{"compound": "hexagonal bismuth telluride chloride (BiTeCl)", "space_group": "P6₃mc", "system": "neutral Bi self-interstitial, -1% biaxial strain in the (0001) plane of the ordered structure, 24-atom supercell", "measured": "undoped BiTeCl (polar hexagonal layered, P63mc): band gap 0.7 eV (optical spectroscopy)", "method": "PBE+D3(BJ)", "calculated maximum gap around the Fermi energy [eV]": 0.337, "calculated energy separation between the highest filled and lowest empty states [eV]": 0.017}
{"compound": "chalcopyrite beryllium silicon nitride", "space_group": "I-42d", "system": "neutral vacant Si site, 32-atom simulation cell", "method": "PBE+D3(BJ)", "calculated maximum gap around the Fermi energy [eV]": 3.329, "calculated energy separation between the highest filled and lowest empty states [eV]": 3.329}
{"compound": "tetragonal ordered Ge₀.₅Si₀.₅S₂", "space_group": "I-4", "system": "neutral Si self-interstitial, 30-atom simulation cell", "method": "vdW-DF-cx", "calculated maximum gap around the Fermi energy [eV]": 1.138, "calculated energy separation between the highest filled and lowest empty states [eV]": 1.138}
{"compound": "MgZnO2", "space_group": "R-3m", "system": "Cl substituting for O, under +2.4% of biaxial strain in the (0001) plane ({111} on the underlying cubic axes), 1 in 14", "measured": "Mg0.5Zn0.5O (alloy): band gap 4.5 eV (film)", "method": "RPBE", "calculated maximum gap around the Fermi energy [eV]": 2.501, "calculated energy separation between the highest filled and lowest empty states [eV]": 0.000}
{"compound": "tetragonal ordered W₀.₅Mo₀.₅O₃", "space_group": "P4mm", "system": "Nb incorporated on the W sublattice, 1 out of 4", "method": "DFT-r2SCAN", "remark": "doubtful: the cell's symmetry or starting geometry may have kept it from a lower structure", "calculated maximum gap around the Fermi energy [eV]": 0.752, "calculated energy separation between the highest filled and lowest empty states [eV]": 0.000}
{"compound": "ferroelectric orthorhombic zirconium oxide", "system": "N incorporated on the O sublattice (3-fold site), x_N = 12.5%", "measured": "undoped ZrO2 (P21/c): band gap 5.5 eV", "method": "HSE06@PBE", "remark": "doubtful", "calculated maximum gap around the Fermi energy [eV]": 2.251}
{"compound": "cubic thallous chloride (TlCl)", "space_group": "Fm-3m", "system": "I incorporated on the Cl sublattice, 1 out of 16", "measured": "undoped TlCl (cubic, Pm-3m): band gap 3.2 eV", "method": "DFT (LDA)", "calculated maximum gap around the Fermi energy [eV]": 2.172, "calculated energy separation between the highest filled and lowest empty states [eV]": 2.172}
{"compound": "tetragonal ordered Hf₀.₅Zr₀.₅O₂", "space_group": "I4₁/a", "method": "HSE06@PBE", "calculated maximum gap around the Fermi energy [eV]": 6.297, "calculated energy separation between the highest filled and lowest empty states [eV]": 6.297}
{"compound": "rhombohedral Zn₃Ga₂O₆", "space_group": "R3m", "system": "N incorporated on the O sublattice (site 5 of 6), x_N = 16.7%", "method": "PBE+D3", "calculated maximum gap around the Fermi energy [eV]": 0.400, "calculated energy separation between the highest filled and lowest empty states [eV]": 0.000}
{"compound": "monoclinic silicon dioxide (SiO₂)", "space_group": "C2", "system": "Al incorporated on the Si sublattice (site 3 of 3), 1 out of 8", "measured": "undoped SiO2 (P3121): band gap 8.6 eV (XPS valence edge plus core-level electron energy loss onset)", "method": "r2SCAN0", "calculated maximum gap around the Fermi energy [eV]": 6.764, "calculated energy separation between the highest filled and lowest empty states [eV]": 1.154, "total spin magnetic moment of the cell [Bohr magnetons]": 1, "largest local spin magnetic moment μ_spin [Bohr magnetons]": 0.205}
{"compound": "orthorhombic Al₂AsPO₈", "space_group": "P222", "system": "neutral O self-interstitial, 24-atom simulation cell", "method": "revPBE+D3(BJ)", "calculated maximum gap around the Fermi energy [eV]": 3.405, "calculated energy separation between the highest filled and lowest empty states [eV]": 3.405}
{"compound": "monoclinic YScSi₂O₇", "space_group": "C2", "method": "r2SCANh", "calculated maximum gap around the Fermi energy [eV]": 6.305, "calculated energy separation between the highest filled and lowest empty states [eV]": 6.305}
{"compound": "Na6MnCl8", "space_group": "Fm-3m", "method": "HSEsol", "calculated maximum gap around the Fermi energy [eV]": 5.129, "calculated energy separation between the highest filled and lowest empty states [eV]": 5.129, "largest local spin magnetic moment μ_spin [Bohr magnetons]": 4.565}
{"compound": "orthorhombic ordered Sb₂S₁.₅Se₁.₅", "space_group": "Pmc2₁", "measured": "Sb2S1.5Se1.5 (alloy, Pnma): band gap 1.33 eV (nanostructure, optical absorption)", "method": "DFT-HSE06", "calculated maximum gap around the Fermi energy [eV]": 1.308, "calculated energy separation between the highest filled and lowest empty states [eV]": 1.308}
{"compound": "orthorhombic ordered Hf₀.₂₅Zr₀.₇₅O₂", "space_group": "Pmm2", "method": "HSE06@PBE", "calculated maximum gap around the Fermi energy [eV]": 6.151, "calculated energy separation between the highest filled and lowest empty states [eV]": 6.151}
{"compound": "TeSe", "space_group": "C2", "measured": "Se0.5Te0.5 (alloy, P3121): optical gap 0.75 eV (approximate, nominal composition, optical absorption)", "method": "DFT-PBEsol", "calculated maximum gap around the Fermi energy [eV]": 0.443, "calculated energy separation between the highest filled and lowest empty states [eV]": 0.443}